First-principles data

Ge15Si in P3m1 by Tersoff (force field) => volume 22.5 Å³/atom
HfSi4C5 in I-4 by DFT-PBE => effective mass of electrons 1.42 m0
3C-silicon carbide in F-43m, +1.5% uniaxial strain along [110] by Vashishta (force field) => volume 10.4 Å³/atom [measured: unstrained SiC (F-43m): volume = 10.35 Å³/atom (diffraction)]
MnPtSe2 in P-3m1 by SevenNet-0 (machine-learned potential) => volume 19.4 Å³/atom
FeIr in R-3m, +1.5% biaxial strain in the (0001) plane by DFT-PBEsol => lattice parameter a 2.691 Å, c 12.54 Å, ρ_calc 15.72 g/cm^3, average nearest-neighbor distance 2.603 Å, minimum distance from Fe to its nearest neighbors 2.603 Å, longest Fe bond length in the first coordination shell 2.691 Å
CrFeBAs in Pmn2_1 by PET-OMat-S (machine-learned potential) => enthalpy of formation 0.08 eV/atom
Hg3SeTe2 in P3m1 by DFT-r2SCAN => volume 33.6 Å³/atom
Sr2InMnO5 in Ima2 by PBE+U => largest on-site spin moment 3.740 μ_B